Calculated properties

Calculations on the (01-12) surface of MgZr(BO3)2 (space group R-3) with r²SCAN+rVV10 (remark: about 0.7 eV less on a face of like energy) yield an electron affinity (semilocal DFT) of 3.41 eV and a semi-local DFT ionization potential (IP) of 8.25 eV.
Calculations on the (010) facet of orthorhombic zirconium digermanide (space group Cmcm) with r²SCAN (remark: on (010), O next to Zr, H to Ge and Zr) yield a dissociative adsorption barrier of gas-phase H2O (r2SCAN) of 0.59 eV, an E_a(H2O* dissociation, r2SCAN) of 1.09 eV, a r2SCAN transition-state energy for H2O dissociation of 0.593 eV and a r²SCAN co-adsorption energy of adjacent H2O fragments of -0.09 eV.
Calculations on GaAl2N3 (space group Cm) with HSE yield a computed smallest direct band-gap energy E_g,dir of 4.72 eV and a computed band gap including spin-orbit coupling of 4.72 eV. In the lab, GaAl2N3 (alloy, P63mc) shows a band gap of 4.87 eV (film, optical transmittance and reflectance).
With r²SCAN, we obtain for cubic InRe8Ce8Ca7H48 (space group F-43m) (remark: the magnetic order is undecided) a net magnetic moment μ of 0.07 μ_B/atom.